At the DFT-HSE06 level, ZrSn2SSe5 [P3m1] shows a calculated direct band gap of 1.524 eV.
According to DFT-HSE06, marcasite-type iron diselenide [Pnnm] (uniaxial strain ∥ [001]: -1.5%) (remark: doubtful) has a calculated direct band gap of 2.022 eV.
At the optB88-vdW level, scandium aluminum nitride (Sc4AlN5) [R-3m] shows a calculated direct band gap of 1.325 eV.
When Cu2O (Pn-3m) is measured, the band gap is 2.16 eV. According to DFT-r2SCAN, cuprous oxide [Pn-3m] has a calculated direct band gap of 0.770 eV.
According to MS2, HfSSe [P3m1] ((0001) plane strained biaxially by +1%) has a calculated direct band gap of 1.758 eV.
In the lab, unstrained RuSi (P213) shows a band gap of 0.26 eV (electrical transport). At the HSE06@PBE level, B20 ruthenium monosilicide (uniaxial strain ∥ [111]: +3%) (remark: doubtful: the step to a band edge, which was taken from another method's bands, may not hold here) shows a calculated direct band gap of 0.351 eV.
According to DFT-PBEsol, lithium orthotellurate [R-3] ((0001) plane strained biaxially by +3.6%) has a calculated direct band gap of 3.194 eV.
According to DFT-HSE06, zircon thorium germanate has a calculated direct band gap of 5.996 eV.
In the lab, unstrained MgTe (β, wurtzite, P63mc) shows a band gap of 3.49 eV (direct). According to DFT (LDA), wurtzite magnesium telluride ((11-20) plane strained biaxially by +0.8%) has a calculated direct band gap of 2.057 eV.
According to GW (G0W0@PBEsol), gallium aluminum antimonide (Ga2AlSb3) [P3m1] has a calculated direct band gap of 0.799 eV.
At the HSE06@PBE level, an ultrathin sheet of lead tin chloride (PbSnCl4) shows a calculated direct band gap of 3.809 eV.
As measured, SiC (3C, F-43m) at ambient pressure has a smallest direct gap of 6.0 eV (298 K). At the GW (G0W0@PBE) level, 4H-silicon carbide [P63mc] (relaxed at 12 GPa from form 1 of P63mc) shows a calculated direct band gap of 4.381 eV.